Calculated properties

According to BLYP, Ti4V4CN7 [Amm2] (remark: doubtful: it includes the strain energy of another functional's geometry) has a formation energy of -1.2 eV/atom.
At the revTPSS level, RuCu [C2/m] (remark: doubtful: it includes the strain energy of another functional's geometry) shows a formation energy of 0.2 eV/atom.
According to PBE+D3, BAl7P8 [R3m] has a formation energy of -0.5 eV/atom.
At the LDA level, SrAl2SnO6 [I-42m] shows a formation energy of -2.8 eV/atom.
According to LDA, MoSeTe [P6_3mc] has a formation energy of -0.4 eV/atom.
According to r2SCAN, Sr2In2AlPb [P3m1] (remark: doubtful: it includes the strain energy of another functional's geometry) has a formation energy of -0.5 eV/atom.
At the PBE+D3(BJ) level, In2TeSe [R3m] shows a formation energy of -0.4 eV/atom.
According to SevenNet-l3i5 (machine-learned potential), Sr2GaNbO6 [P4/mmm] has a formation energy of -2.6 eV/atom.
At the SevenNet-l3i5 (machine-learned potential) level, Ga2S3 (gallium sesquisulfide) [R-3c] shows a formation energy of -0.5 eV/atom. In the lab, Ga2S3 (Cc) shows a formation enthalpy of -122.8 kcal/mol (298 K).
According to LDA, CoRh [P3m1] (remark: doubtful: it includes the strain energy of another functional's geometry) has a formation energy of 0.1 eV/atom.
At the PBEsol level, SnO2 (stannic oxide) [C222_1] (remark: doubtful: it includes the strain energy of another functional's geometry) shows a formation energy of -1.3 eV/atom. Experimentally, SnO2 (rutile, P42/mnm) has a formation enthalpy of -138.8 kcal/mol.
At the PBE level, In5Al2PAs6 [Imm2] (remark: doubtful: it includes the strain energy of another functional's geometry) shows a formation energy of -0.3 eV/atom.
According to PBE, Y2GaAlN4 [Pmm2] has a formation energy of -1.0 eV/atom.
At the WC level, In2B2P3As [R3m] (remark: doubtful: it includes the strain energy of another functional's geometry) shows a formation energy of 0.2 eV/atom.
At the r2SCAN level, Tl2TaNbO6 [P4/mmm] (remark: doubtful: it includes the strain energy of another functional's geometry) shows a formation energy of -2.3 eV/atom.
At the LDA level, InGa2AlSe4 [P3m1] (remark: doubtful: it includes the strain energy of another functional's geometry) shows a formation energy of -0.5 eV/atom.
According to r2SCAN, TiZrSi4 [Amm2] (remark: doubtful: it includes the strain energy of another functional's geometry) has a formation energy of -0.6 eV/atom.
At the r2SCAN level, Li2AgSbBr6 [Fm-3m] shows a formation energy of -0.9 eV/atom.
According to PBE, TaRhIrCo [Pmmm] has a formation energy of -0.5 eV/atom.
At the r2SCAN level, YAgSe2 [P2_12_12_1] shows a formation energy of -1.4 eV/atom.
At the r²SCAN+rVV10 level, cubic germanium monotelluride [Fm-3m] shows a formation energy of 0.0 eV/atom. Measurements on GeTe (R3m) find a formation enthalpy of -49.6 kJ/mol (at 298 K).
At the PET-OMAD-S (machine-learned potential) level, Zn3MoN4 [P2_1] shows a formation energy of -0.2 eV/atom.
According to r2SCAN, Ru4GeC3 [R3m] (remark: doubtful: it includes the strain energy of another functional's geometry) has a formation energy of 0.5 eV/atom.
According to r2SCAN, CeGdCuO4 [Cmcm] (remark: doubtful: it includes the strain energy of another functional's geometry) has a formation energy of -2.9 eV/atom.